First-principles data

Compound & Space group & Case & Functional & Remark & Computed energy gap [eV] & lab value \\
\hline
Tl$_{2}$SnS$_{3}$ & #12 & after r2SCAN+rVV10 structural relaxation & G0W0 from r²SCAN & - & 1.86 & band gap = 1.44 eV (monoclinic) \\
spinel MnFe$_{2}$O$_{4}$ & - & - & B3LYP & - & 1.59 & MnFe2O4 (Fd-3m): optical gap = 1.5 eV (nanostructure, 6 nm, diffuse reflectance) \\
Tl$_{2}$Cu$_{2}$SnS$_{4}$ & #72 & geometry: r2SCAN & PBE0 & - & 1.70 & band gap = 1.4 eV (powder) \\
tetragonal TlInSe2 & I4/mcm & - & r²SCANh & - & 1.45 & band gap = 1.22 eV (single crystal, 300 K, indirect) \\
monazite-type SrSeO$_{4}$ & - & - & HSE06 hybrid DFT & - & 6.02 & - \\
LiBaF3 & Pm-3m & - & B3LYP & - & 9.07 & band gap = 9.8 eV \\
AgVO2(IO3)2 & Pccn & - & r²SCAN0 & - & 4.00 & - \\
K$_{2}$EuSiSe$_{5}$ & #14 & after r2SCAN+rVV10 structural relaxation & CAM-B3LYP & - & 4.97 & band gap = 2.0 eV (monoclinic) \\
Ca2Ta2O7 & C2 & - & r²SCAN0 & - & 6.08 & - \\
defect chalcopyrite HgGa2S4 & I-4 & on the r2SCAN structure & mTASK & - & 2.89 & band gap = 2.84 eV (single crystal, photoelectric measurements) \\
AlH3 & R-3c & - & r²SCAN+rVV10 & - & 3.12 & optical gap = 3.72 eV (powder, UV-vis diffuse reflectance absorption edge) \\
CdP$_{4}$ & #14 & geometry: r2SCAN & CAM-B3LYP & - & 3.61 & band gap = 1.15 eV (monoclinic, polycrystal, thermal gap from electrical measurements, resistivity and Hall constant) \\
Na$_{2}$CdGe$_{2}$Se$_{6}$ & #9 & after r2SCAN+rVV10 structural relaxation & CAM-B3LYP & - & 4.99 & - \\
diamond cubic Si & #227 & - & r²SCAN0 & - & 1.85 & band gap = 1.1 eV (diamond structure, 0 K) \\
Sr5Nb4O15 & P-3c1 & - & r²SCAN0 & - & 5.58 & optical gap = 4.04 eV (at an unstated temperature, from the onset of diffuse reflectance, on a powder) \\
h-LuMnO$_{3}$ & #185 & - & PBE0 & - & 3.44 & band gap = 1.1 eV (single crystal, onset of optical conductivity) \\
filled skutterudite CeFe4P12 & - & based on the r2SCAN crystal structure & B3LYP & - & 1.53 & optical gap = 0.23 eV (filled skutterudite, optical) \\
Ruddlesden-Popper Sr$_{2}$TiO$_{4}$ & #139 & - & HSE06 hybrid DFT & - & 3.56 & band gap = 3.33 eV (Ruddlesden-Popper n=1 layered perovskite, tetragonal, powder, UV-Vis diffuse reflectance) \\
HgIn$_{2}$Te$_{4}$ & #121 & - & B3LYP & - & 1.32 & band gap = 0.9 eV (defect stannite, single crystal, 300 K, direct, E perpendicular to c, electroreflectance) \\
ErCl$_{3}$ & #12 & - & HSE06+D3 & 4f levels left out & 6.00 & - \\
α-V$_{2}$O$_{5}$ & #59 & - & AM05 & - & 2.10 & optical gap = 2.47 eV (orthorhombic alpha-V2O5, powder, UV-Vis absorption) \\
cryolite (Na$_{3}$AlF$_{6}$) & - & - & B3LYP & - & 9.30 & - \\
K3CdB5O10 & P21/c & on the r2SCAN structure & HSE06 hybrid DFT & it relaxed far from the starting structure & 5.67 & - \\
KBO$_{2}$ & #167 & - & B3LYP & - & 6.01 & - \\
Zn$_{3}$As$_{2}$ & #137 & - & vdW-DF3-opt2 & - & 0.00 & Zn3As2 (tetragonal): band gap = 0.93 eV (300 K) \\
Bi$_{2}$Fe$_{4}$O$_{9}$ & #55 & - & HSE06 hybrid DFT & - & 3.60 & band gap = 2.1 eV (approximate value) \\
K$_{2}$EuGeSe$_{5}$ & #14 & after r2SCAN+rVV10 structural relaxation & B3LYP & - & 1.80 & band gap = 1.84 eV (monoclinic) \\
zircon-type YAsO$_{4}$ & - & - & HSE06+D3 & - & 6.31 & - \\
beta-BeI$_{2}$ & - & - & HSE06 hybrid DFT & it relaxed far from the starting structure & 5.22 & - \\
BaZnF$_{4}$ & #36 & - & r²SCAN0 & - & 8.42 & - \\
jamesonite Pb$_{4}$FeSb$_{6}$S$_{14}$ & - & - & r²SCAN0 & - & 2.76 & - \\
Tl$_{4}$Nb$_{2}$S$_{11}$ & #2 & after r2SCAN+rVV10 structural relaxation & B3LYP & - & 2.28 & - \\